{"formula": "In3P2As", "sg": "C222", "xc": "PET-OMAD-S (machine-learned potential)", "remark": "without LO-TO splitting", "ω_max(Γ) [cm^-1]": 321}
{"formula": "Al2InB2N5", "sg": "Imm2", "xc": "PET-OMat-S (machine-learned potential)", "remark": "without LO-TO splitting", "ω_max(Γ) [cm^-1]": 917}
{"formula": "SnMg3SrN4", "sg": "Cm", "case": "under biaxial strain of +2.25% in the (001) plane", "xc": "DFT (PBEsol)", "remark": "without LO-TO splitting", "ω_max(Γ) [cm^-1]": 697}
{"formula": "Cd3MgSe2Te2", "sg": "P3m1", "case": "under 8 GPa pressure", "xc": "DFT (PBEsol)", "remark": "without LO-TO splitting", "ω_max(Γ) [cm^-1]": 329}
{"formula": "BS", "sg": "P-3m1", "expt.": "BS (rhombohedral, gamma-GaS type, R-3m): highest zone-centre phonon = 1047 cm⁻¹ (powder, 300 K, Raman spectroscopy)", "xc": "r2SCAN+D3(BJ)", "remark": "without LO-TO splitting", "ω_max(Γ) [cm^-1]": 1049}
{"formula": "AuPd2", "sg": "I4/mmm", "xc": "PET-OMat-S (machine-learned potential)", "remark": "without LO-TO splitting", "ω_max(Γ) [cm^-1]": 182}
{"formula": "delafossite CoPtO2", "case": "under biaxial strain of -1.5% in the (10-10) plane", "expt.": "unstrained CoPtO2 (delafossite, R-3m): highest zone-centre phonon = 728 cm⁻¹ (A1g, highest of Raman-active modes only, Raman scattering)", "xc": "DFT (r2SCAN)", "remark": "without LO-TO splitting", "ω_max(Γ) [cm^-1]": 771}
{"formula": "W2CSi", "sg": "Pmc21", "xc": "PET-MAD-S 1.6 (machine-learned potential)", "remark": "without LO-TO splitting", "ω_max(Γ) [cm^-1]": 712}
{"formula": "CdAuCs2I", "sg": "P4/nmm", "xc": "DFT (r2SCAN)", "remark": "without LO-TO splitting", "ω_max(Γ) [cm^-1]": 121}
{"formula": "Heusler AlRu2Nb", "case": "under biaxial strain of +1% in the (001) plane", "xc": "rev-vdW-DF2", "remark": "without LO-TO splitting", "ω_max(Γ) [cm^-1]": 300}
{"formula": "K2AgNbO4", "sg": "I-4", "case": "on the lattice of K2NaNbO4", "xc": "DFT (PBEsol)", "remark": "without LO-TO splitting", "ω_max(Γ) [cm^-1]": 792}
{"formula": "La2CdSiO6", "sg": "R-3", "xc": "DFT (PBEsol)", "remark": "without LO-TO splitting", "ω_max(Γ) [cm^-1]": 713}
{"formula": "antiperovskite AlLa3N", "sg": "Pm-3m", "xc": "hybrid DFT (HSE06)", "remark": "without LO-TO splitting", "ω_max(Γ) [cm^-1]": 318}
{"formula": "Cu2TiMg", "sg": "P4/mmm", "xc": "PET-OMat-S (machine-learned potential)", "remark": "without LO-TO splitting", "ω_max(Γ) [cm^-1]": 263}
{"formula": "MnGe2I6", "sg": "C2/m", "case": "on the lattice of MgGe2I6", "xc": "rVV10", "remark": "without LO-TO splitting", "ω_max(Γ) [cm^-1]": 164}
{"formula": "GaZnCoAg", "sg": "F-43m", "xc": "MACE-MPA-0 (machine-learned potential)", "remark": "without LO-TO splitting", "ω_max(Γ) [cm^-1]": 170}